Computed values

MgAlSi [P4/nmm] / PET-OMAD-S (machine-learned potential) / minimum optical phonon frequency ω_min at the Γ point (imaginary modes negative) 147.5 cm^-1
BeZnS2 [P-4m2], -1.2% uniaxial strain parallel to [001] / PBEsol on HSE06 bands + spin-orbit coupling / isotropic average of the electron mobility at T = 300 K 114.7 cm² V⁻¹ s⁻¹ / μ_e along the stress axis at 300 K 113.1 cm² V⁻¹ s⁻¹ / mean electron mobility transverse to the applied stress at 300 K 115.4 cm² V⁻¹ s⁻¹ / hole mobility at 300 K averaged over x, y and z 88.97 cm² V⁻¹ s⁻¹ / longitudinal hole mobility μ_h (along the stress, T = 300 K) 90.97 cm² V⁻¹ s⁻¹ / average hole mobility perpendicular to the stress at 300 K 87.97 cm² V⁻¹ s⁻¹
zinc-blende boron phosphide [F-43m], -2.4% (001) biaxial strain / PBEsol / m_e* 0.31 m₀ [expt.: unstrained BP (zincblende, F-43m): electron mass 0.67 m_e (300 K)]
zinc oxide [F-43m], +4.5% (111) biaxial strain / GW (G₀W₀@PBE) / calculated E_g 1.44 eV [expt.: unstrained ZnO (zinc blende, F-43m): band gap 3.27 eV]
ZrPtGe [F-43m] / SevenNet-l3i5 (machine-learned potential) (remark: without LO-TO splitting) / top zone-centre optical mode 189 cm^-1
Mg3PbS4 [Pm-3m] / PBE / density of states within about 0.4 eV of the Fermi energy 0.032 states/eV per atom
HfWC [P3m1] / r2SCAN / compression modulus 249 GPa
L10 PdZn / PBEsol / density of states within about 0.2 eV of the Fermi energy 0.211 states/eV per atom / average electron speed at the Fermi level 10.51 10⁵ m/s / arithmetic mean of the Voigt and Reuss shear moduli 58.29 GPa / Hill-averaged Young's modulus 156.8 GPa / C11 247.7 GPa / C12 107.7 GPa
ZrLi [Pm-3m] / MACE-MPA-0 (machine-learned potential) / volume per atom 18.8 Å^3/atom
BPSe4 [I-4] / PBEsol / C13 28.08 GPa / C33 50.83 GPa / C44 33.34 GPa / Hill-averaged Poisson ratio 0.225 / longitudinal acoustic velocity (polycrystalline average) 3.582 km s⁻¹ / aggregate shear-wave velocity V_S 2.134 km s⁻¹
B3 aluminum phosphide, -1.5% (001) biaxial strain / SCAN / volume per atom 20.1 Å^3/atom
SnSi5 [I-4m2], -1.5% (001) biaxial strain / r2SCAN / calculated direct band gap 0.523 eV
HfWCN [P3m1] / MACE-MPA-0 (machine-learned potential) (remark: without LO-TO splitting) / top zone-centre optical mode 433 cm^-1
HfTaN2 [P-6m2] / r2SCAN / room-temperature resistivity 29.0 uOhm cm
BaZn [Pm-3m] / BLYP / density of states within about 0.2 eV of the Fermi energy 0.669 states/eV per atom / average electron speed at the Fermi level 6.797 10⁵ m/s / Drude plasma energy ħω_p averaged over directions 5.074 eV / ρ_0λ averaged over transport directions 13.74 10⁻¹⁶ Ω m²
gamma-vanadium dihydride, (001) biaxial strain, ε_∥ = -1.5%, ε_⊥ = 0 / PBEsol / ρ_ab (phonon-limited, 300 K) 11.44 uOhm cm / c-axis ρ_e-ph at 300 K 10.49 uOhm cm / electron-phonon interaction constant lambda 0.304 / electron mean free path (EMFP) at 300 K 6.369 nm
YCu [Pm-3m] / PBEsol / compression modulus 78 GPa [expt.: bulk modulus 70.1 GPa (single crystal, from measured single-crystal elastic constants)]
xenotime-type lutetium phosphate, at a pressure of 6 GPa / PET-OMAD-S (machine-learned potential) / C44 64.71 GPa / Hill-averaged Poisson ratio 0.319 / longitudinal acoustic velocity (polycrystalline average) 6.655 km s⁻¹ / aggregate shear-wave velocity V_S 3.433 km s⁻¹ / Θ_D (elastic) 513.4 K [expt.: LuPO4 (I41/amd) at ambient pressure: C44 84.6 GPa (Brillouin scattering), Poisson's ratio 0.31 (Hill average of elastic constants measured by Brillouin scattering), longitudinal speed of sound 6.396 km/s (single crystal, Hill average of earlier measured single-crystal elastic constants), transverse speed of sound 3.35 km/s (as a Hill average, from the elastic constants), Debye temperature 495 K (as a Hill average, from the elastic constants)]
delta-AuSn [P63/mmc], at 6 GPa / PBEsol / cell parameter a 4.246 Å / unit-cell parameter c 5.454 Å / crystal density 12.31 g/cm³ / mean nearest-neighbor separation 2.766 Å / shortest Sn–X distance (X in the first shell) 2.805 Å / longest Sn bond length in the first coordination shell 2.805 Å [expt.: AuSn (NiAs type (B8), P63/mmc) at ambient pressure: a = 4.35, c = 5.55 Å; AuSn (P63/mmc) at ambient pressure: density 11.833 g/cm³ (287.8 K, specific gravity of alloy at this composition)]
rock-salt CaO [Fm-3m], +1.6% uniaxial strain along [111], other dimensions held / GLLB-SC / calculated direct band gap 7.588 eV [expt.: unstrained CaO (NaCl type, Fm-3m): smallest direct gap 6.88 eV (single crystal, 2 K, direct gap at X point)]
Nb6GaSn [Pm-3] / PBE (remark: doubtful: it includes the strain energy of another functional's geometry) / Nb3Sn–Nb3Ga mixing energy (Pm-3n endmembers as reference) 14.45 meV per atom
Co2ZrSi2 [I4/mmm] / r2SCAN / volume per atom 13.3 Å^3/atom
rock-salt scandium arsenide, +1% (001) biaxial strain / PBE / density of states within about 0.2 eV of the Fermi energy 0.136 states/eV per atom / energy relative to the unstrained structure 2.584 meV per atom / average of the two in-plane principal stresses (tension taken as positive) 2.019 GPa
ScGaN2 [P3m1], +1.5% (0001) biaxial strain / PBE / energy relative to the unstrained structure 4.058 meV per atom / average of the two in-plane principal stresses (tension taken as positive) 3.264 GPa